When Cu2Sb2Se5 (No. 164) is calculated with PBE+D3(BJ), the formation energy from the elements is -0.15 eV atom⁻¹. We ran PBE+D3(BJ) on Pt3SSe3Te2 (P3m1) (+0.5% biaxial strain in the (0001) plane) and found that its elastic strain energy is 0.533 meV per atom and its half-trace of the in-plane stress tensor (compression negative) is 0.835 GPa. We ran PBEsol on zirconium(IV) silicate (No. 14) and found that its calculated bandgap energy is 2.59 eV. In the lab, ZrSiO4 (I41/amd) shows a band gap of 7.1 eV (estimate from synchrotron-excited luminescence spectra). When AlInGa2O6 (Cm) is calculated with PBE, the cell volume per atom is 11.7 Å³/atom. We ran optB88-vdW on rhombohedral diantimony triselenide and found that its wavenumber of the lowest-lying optical phonon at the Brillouin zone centre (negative if imaginary) is 50.49 cm-1. When W7Mo (C2/m) (+1.2% biaxial strain in the (001) plane) is calculated with PET-OMAD-S (machine-learned potential), the cell volume per atom is 15.9 Å³/atom. We ran PBE on SnSi5C6 (No. 146) (-2.25% uniaxial strain along [1-100]) and found that its cell volume per atom is 11.2 Å³/atom. We ran PET-OMAD-S (machine-learned potential) on Cd3PAs (Cmme) and found that its wavenumber of the lowest-lying optical phonon at the Brillouin zone centre (negative if imaginary) is -57.86 cm-1. We ran PBE+U on BaMn2B2O6 (I4/mcm) and found that its cell volume per atom is 14.8 Å³/atom. We ran r2SCAN on Rb2PdC2 (No. 164) and found that its calculated bandgap energy is 1.67 eV. When it is measured, the optical gap is 2.77 eV (at the absorption edge's inflection point, at an unstated temperature, by diffuse reflectance, on a powder). When Cu2InAlO4 (No. 164) is calculated with PBE+U+D3(BJ), the average electron effective mass is 0.38 m_0. We ran GFN1-xTB (tight binding) on GeSi5 (No. 44) (at 6 GPa) (remark: without LO-TO splitting) and found that its highest optical phonon frequency at Γ is 490 cm-1.